We ran MACE-MPA-0 (machine-learned potential) on ordered GeS0.5Se0.5 [C2/m] and found that its incompressibility is 64 GPa.

We ran SevenNet-l3i5 (machine-learned potential) on PtIr3SiGe3 [Pm] and found that its incompressibility is 173 GPa.

We ran MACE-MPA-0 (machine-learned potential) on ErNi4Ag [F-43m] and found that its incompressibility is 145 GPa.

When rock-salt scandium(III) nitride [Fm-3m] is calculated with vdW-DF-cx, the incompressibility is 206 GPa. When it is measured, the bulk modulus is 221 GPa (powder, synchrotron XRD in a diamond anvil cell to 53.9 GPa).

When InGa3Se3S [P3m1] is calculated with PBE+D3(BJ), the incompressibility is 30 GPa.

When ordered Sc0.25In0.25Al0.5N [Aem2] is calculated with PET-OMat-S (machine-learned potential), the incompressibility is 154 GPa.

We ran PET-OMAD-S (machine-learned potential) on ordered Ta0.25Nb0.75As0.5Sb0.5 [Cm] and found that its incompressibility is 147 GPa.

When ZrV5CN5 [P3m1] is calculated with PET-MAD-S 1.6 (machine-learned potential), the incompressibility is 274 GPa.

We ran MACE-MPA-0 (machine-learned potential) on cubic lead(II) zirconate and found that its incompressibility is 160 GPa. Experiment gives PbZrO3 (Pbam) a bulk modulus of 102 GPa.

When TiSi [Cmmm] is calculated with PET-OMAD-S (machine-learned potential), the incompressibility is 134 GPa.

We ran MACE-MPA-0 (machine-learned potential) on ordered Sc0.5Ga0.5N [P3m1] (in the unit cell of InGaN2) and found that its incompressibility is 87 GPa.

When L12 ScAl3 [Pm-3m] is calculated with GGA-PBEsol, the incompressibility is 92 GPa. Measurements on it find a bulk modulus of 99 GPa (L1_2, 298 K).

When HfGeO4 (hafnium germanate) [Cmmm] is calculated with GGA-PBEsol, the incompressibility is 228 GPa. When HfGeO4 (I41/a) is measured, the bulk modulus is 242 GPa.

When Ba2TiPbO6 (barium titanium lead oxide) [P4/mmm] is calculated with SevenNet-l3i5 (machine-learned potential), the incompressibility is 120 GPa.

When TaSi5C6 [P3m1] is calculated with MACE-MPA-0 (machine-learned potential), the incompressibility is 205 GPa.

When ZnTe (zinc telluride) [F-43m] is calculated with GGA-PBE, the incompressibility is 43 GPa. Experimentally, ZnTe (F-43m) has a bulk modulus of 52 GPa.

We ran PET-MAD-S 1.6 (machine-learned potential) on Ti3Mo3C2N4 [P-3m1] and found that its incompressibility is 280 GPa.

We ran SevenNet-l3i5 (machine-learned potential) on intermetallic TiMnGa2 [Cmmm] and found that its incompressibility is 99 GPa.

When In2AlP2As [P3m1] is calculated with GFN1-xTB (tight binding), the incompressibility is 63 GPa.

When Y2SSe2 [P-6m2] is calculated with GGA-PBEsol, the incompressibility is 60 GPa.

We ran MACE-MPA-0 (machine-learned potential) on ordered PbGeSe0.5Te1.5 [Pmmm] and found that its incompressibility is 45 GPa.

When SnAs (tin monoarsenide) [Fm-3m] (in the unit cell of SnSb) is calculated with PET-OMat-S (machine-learned potential), the incompressibility is 22 GPa.

When intermetallic ScHfIr4 [F-43m] is calculated with PET-OMat-S (machine-learned potential), the incompressibility is 231 GPa.

We ran SevenNet-0+D3(BJ) (machine-learned potential) on GaAlWO6 [P-421m] and found that its incompressibility is 206 GPa.